Calculated properties

Compound & Space group & Case & Functional & Remark & Result & measured \\
\hline
Pb2SSe & #166 & - & MS2 & - & calculated smallest direct gap 0.546 eV & PbS0.5Se0.5 (alloy, Fm-3m): band gap = 0.33 eV (300 K) \\
MoNi3 & Pmmn & +0.75% shear strain between [010] and [001] & MACE-MPA-0 (machine-learned potential) & - & energy relative to the unstrained cell 0.224 meV/atom; shear stress 0.802 GPa & - \\
KScPb2S6 & Amm2 & - & PBEsol & - & mean electron effective mass 0.46 m_e & - \\
HfZrS4 & #119 & - & rev-vdW-DF2 & without LO-TO splitting & highest zone-center phonon frequency 327 cm-1 & - \\
NaBiHf2O6 & #225 & fixed NaBiTi2O6 cell & r²SCAN & - & mean distance to the nearest neighbour 2.093 Å; mean distance from the Hf site to its 6 nearest neighbours 1.933 Å & - \\
Cd3Se2Te & P3m1 & P3m1 order with 33% unlike pairs & PBEsol & doubtful: the gap is so narrow that the bands may be crossed or inverted & calculated band gap 0.1 eV & - \\
LiBiCr4O8 & #119 & [100] axis strained uniaxially by +1.2% & PBEsol & - & net magnetic moment 0.0 μB/atom & - \\
Sr2NbTiO6 & #123 & - & r²SCAN & doubtful: it includes the strain energy of another functional's geometry & formation energy -3.2 eV/atom & - \\
MnSbO3 & #15 & FM state & PBEsol+U & doubtful: the gap is so narrow that the bands may be inverted & mean electron effective mass 0.84 m_e & - \\
YS (yttrium monosulphide) & #225 & fixed ScS cell & LDA & - & density of states within about 0.2 eV of the Fermi level 0.350 states/eV per atom; mean Fermi velocity 10.88 10⁵ m/s & - \\
Li2SrGeS4 & #121 & (001) in-plane biaxial strain of -0.8% & PBE & - & calculated band gap 2.1 eV & unstrained Li2SrGeS4 (I-42m): band gap = 3.75 eV (powder, optical absorption edge) \\
wurtzite ZnS & P63mc & +0.5% uniaxial strain along [0001] & PBE & - & static dielectric constant 9 & unstrained ZnS (phase not stated): static permittivity = 8.6 \\
RhCo & #166 & - & LDA & not the ground state & volume 12 Å³/atom & - \\
rock-salt PbTe & Fm-3m & -1% biaxial strain in the (001) plane & GW (G0W0 from PBEsol) & - & calculated smallest direct gap 1.008 eV & unstrained PbTe (rocksalt, Fm-3m): smallest direct gap = 0.32 eV (300 K, direct) \\
Co2GeSi & #4 & uniaxially strained by +2% along [100], zero transverse strain & PBEsol & - & mean distance to the nearest neighbour 2.327 Å; shortest distance from Co to its first shell of neighbours 2.306 Å; longest distance from Co to its first shell of neighbours 2.829 Å & - \\
La2RuAlO6 & #123 & - & CHGNet 0.3.0 (machine-learned potential) & - & shear modulus (Hill average) 39.46 GPa; Young's modulus (Hill average) 110.7 GPa; elastic constant C11 256.8 GPa; elastic constant C12 175.4 GPa; elastic constant C13 145.0 GPa; elastic constant C33 264.2 GPa & - \\
Sn2SeTe & #166 & - & PBEsol & - & volume 28 Å³/atom & - \\
HfSiO4 (hafnium(IV) silicate) & #65 & under 4.5 GPa pressure & GW (G0W0 from PBE) & - & calculated smallest direct gap 3.806 eV & - \\
Ga2SeS & #187 & (0001) in-plane biaxial strain of -1.5% & LDA & - & volume 22 Å³/atom & - \\
Sn2CGe & #160 & (0001) in-plane biaxial strain of +1.5% & LDA & - & strain normal to the (0001) plane -0.827 % & - \\
TiVC2 & #123 & - & PET-OMAD-S (machine-learned potential) & - & elastic constant C44 141.2 GPa; Poisson's ratio (Hill average) 0.225; longitudinal speed of sound in a polycrystal 9.355 km/s; transverse speed of sound in a polycrystal 5.576 km/s; elastic Debye temperature 875.0 K & - \\
BSnN2Cl & I-4m2 & - & GW (G0W0 from PBE) & - & calculated band gap 2.0 eV & - \\
CsKMgSe2 & #115 & - & GW (G0W0 from PBE) & - & calculated smallest direct gap 3.185 eV & - \\
HfSnO4 & P21/m & - & rev-vdW-DF2 & - & mean electron effective mass 0.42 m_e & - \\